Simulation summary

crystal; space group; case; measured; functional; result
orthorhombic Cs2Li5Pt10; No. 38; (100) surface; -; r2SCAN meta-GGA; specific surface energy 0.32 J/m²
tetragonal BaTiRh; No. 129; -; -; r2SCAN meta-GGA; net spin moment 0.00 Bohr magnetons per atom
monoclinic Li8HgCd3Cl16; No. 10; (011) surface; -; r2SCAN+rVV10; "semilocal EA 3.71 eV; ionization potential (semilocal DFT) 7.00 eV"
monoclinic NaAsSeS; No. 9; -; -; HSE06 hybrid DFT; calculated smallest valence-to-conduction band separation at the same k-point 1.55 eV
orthorhombic CuReO4; No. 63; -; -; r2SCAN+rVV10; average volume per atom 13.1 A^3/atom
rhombohedral Er2NiBi2; No. 160; (10-14) surface; -; RPBE; E_ads of CH3 (RPBE) 0.46 eV
AgTe3; Im-3m; -; AgTe3 (R3m): volume = 28.44 Å³/atom (diffraction); r2SCAN meta-GGA; average volume per atom 28.6 A^3/atom
orthorhombic Rh2Ge; No. 62; -; volume = 13.73 Å³/atom (diffraction); r2SCAN meta-GGA; average volume per atom 13.9 A^3/atom